Simulation summary

crystal  symmetry  system  method  result  expt.
ω-Ti  -  -0.75% uniaxial strain parallel to [0001]  LDA  volume 15.9 Å³ per atom  unstrained Ti (P63/mmc): volume = 17.66 Å³/atom (diffraction)
AuFeF6  R-3, no. 148  -0.8% (10-10) biaxial strain  r2SCAN+rVV10  net magnetization 0.38 μ_B/atom  -
Au3VSe4  P-43m  -  PET-MAD-S 1.6 (machine-learned potential)  softest optical mode frequency at q = 0 (negative if unstable) 20.89 cm-1  -
HgAcO6I  P312, no. 149  -  HSE06  calculated E_gap 3.10 eV  -
SnIn5  Cmmm, no. 65  -  PBEsol  formation energy 0.00 eV/atom  -
AlInO3  R3m, no. 160  -  PBEsol+D3(BJ)  formation energy -2.40 eV/atom  -
BaSbH  R3m, no. 160  -  r2SCAN  CBM effective mass 0.39 mₑ  -
Ga3PtMg3Ge2  P-62m, no. 189  -  PET-OMAD-S (machine-learned potential)  softest optical mode frequency at q = 0 (negative if unstable) 86.58 cm-1  -